When Ba2TaN3 (C2/c) is calculated with r2SCAN+rVV10, the elastic shear modulus is 32 GPa and the Young's modulus is 84 GPa.
We ran DFT-r2SCAN on rhombohedral GaFe$_4$V$_3$ (R$\bar{3}$m) and found that its elastic shear modulus is 84 GPa and its Young's modulus is 207 GPa.
When SrRu2O8 (R-3) is calculated with DFT-r2SCAN, the elastic shear modulus is 14 GPa and the Young's modulus is 34 GPa.
When rhombohedral Co$_3$Sr$_2$O$_8$ (R$\bar{3}$m) is calculated with DFT-r2SCAN, the elastic shear modulus is 51 GPa and the Young's modulus is 137 GPa.
When cubic Zn$_2$Zr$_4$S (Fd$\bar{3}$m) is calculated with DFT-r2SCAN, the elastic shear modulus is 50 GPa and the Young's modulus is 130 GPa.
When rhombohedral VCu$_{12}$As$_3$S$_{16}$ (R3c) is calculated with DFT-r2SCAN, the elastic shear modulus is 35 GPa and the Young's modulus is 91 GPa.
We ran DFT-r2SCAN on Mg2NiGe2 (C2/m) and found that its elastic shear modulus is 35 GPa and its Young's modulus is 93 GPa.
When Pr6Zn5 (I4/mmm) is calculated with DFT-r2SCAN, the elastic shear modulus is 27 GPa and the Young's modulus is 68 GPa.
When orthorhombic Mo$_3$NbTa$_4$ (Pmmm) is calculated with DFT-r2SCAN, the elastic shear modulus is 57 GPa and the Young's modulus is 156 GPa.
We ran r2SCAN+rVV10 on Na2CuAl7 (P4mm) and found that its elastic shear modulus is 38 GPa and its Young's modulus is 94 GPa.
We ran DFT-r2SCAN on triclinic Mo$_8$CdEu$_4$Cs$_3$O$_{32}$ (P1) and found that its elastic shear modulus is 19 GPa and its Young's modulus is 50 GPa.
When Ag2TiTeO6 (R3) is calculated with r2SCAN+rVV10, the elastic shear modulus is 16 GPa and the Young's modulus is 46 GPa.
We ran r2SCAN+rVV10 on CsCl-type CoFe and found that its elastic shear modulus is 122 GPa and its Young's modulus is 305 GPa.
When triclinic Hf$_7$SrLiO$_{16}$ (P1) is calculated with DFT-PBEsol, the elastic shear modulus is 75 GPa and the Young's modulus is 195 GPa.
We ran DFT-r2SCAN on tetragonal SnTiSc (I4/mmm) and found that its elastic shear modulus is 40 GPa and its Young's modulus is 104 GPa.
When tetragonal CsSi$_2$BO$_6$ (I4$_1$/acd) is calculated with DFT-r2SCAN, the elastic shear modulus is 56 GPa and the Young's modulus is 140 GPa.
We ran r2SCAN+rVV10 on triclinic ZnLi$_2$GeTeS$_3$ (P1) and found that its elastic shear modulus is 20 GPa and its Young's modulus is 51 GPa.
When Bi2(SO4)3 (C2/c) is calculated with r2SCAN+rVV10, the elastic shear modulus is 30 GPa and the Young's modulus is 76 GPa.
When Heusler AlAu$_2$Sc is calculated with DFT-r2SCAN, the elastic shear modulus is 23 GPa and the Young's modulus is 66 GPa.
When trigonal V$_2$GdK$_2$RbO$_8$ (P$\bar{3}$m1) is calculated with r2SCAN+U, the elastic shear modulus is 28 GPa and the Young's modulus is 71 GPa.
When Rb2Hf3Te6 (C2/m) is calculated with DFT-PBEsol, the elastic shear modulus is 17 GPa and the Young's modulus is 44 GPa.
When orthorhombic GaLa$_2$Te (Cmcm) is calculated with DFT-r2SCAN, the elastic shear modulus is 30 GPa and the Young's modulus is 76 GPa.
We ran r2SCAN+rVV10 on tetragonal Sn$_3$NaK$_3$Se$_8$ (P4/nbm) and found that its elastic shear modulus is 11 GPa and its Young's modulus is 27 GPa.
We ran DFT-r2SCAN on tetragonal Pt$_4$Ni$_4$V (I4/mmm) and found that its elastic shear modulus is 104 GPa and its Young's modulus is 272 GPa.
We ran DFT-r2SCAN on the neodymium manganese silicide NdMn2Si2 (I4/mmm) and found that its elastic shear modulus is 69 GPa and its Young's modulus is 165 GPa.
We ran r2SCAN+rVV10 on orthorhombic SnRh$_5$Ti$_2$ (Pbam) and found that its elastic shear modulus is 112 GPa and its Young's modulus is 287 GPa.
When orthorhombic RhNi$_2$Mo (Pmm2) is calculated with DFT-r2SCAN, the elastic shear modulus is 97 GPa and the Young's modulus is 260 GPa.
When ErNiGeSi2 (Cmmm) is calculated with DFT-r2SCAN, the elastic shear modulus is 81 GPa and the Young's modulus is 199 GPa.
When monoclinic Eu$_2$SiO$_4$ is calculated with DFT-r2SCAN, the elastic shear modulus is 48 GPa and the Young's modulus is 122 GPa.
We ran DFT-r2SCAN on cubic Ni$_6$Er$_3$Si$_2$ (Im$\bar{3}$m) and found that its elastic shear modulus is 79 GPa and its Young's modulus is 197 GPa.
When zinc-blende AlSb is calculated with r2SCAN+rVV10, the elastic shear modulus is 32 GPa and the Young's modulus is 81 GPa. Experimentally, it has a shear modulus of 31.9 GPa and a Young's modulus of 79.4 GPa (zincblende, isotropic polycrystal average).
When triclinic Ge$_4$Te$_3$Se (P$\bar{1}$) is calculated with r2SCAN+D4, the elastic shear modulus is 14 GPa and the Young's modulus is 36 GPa.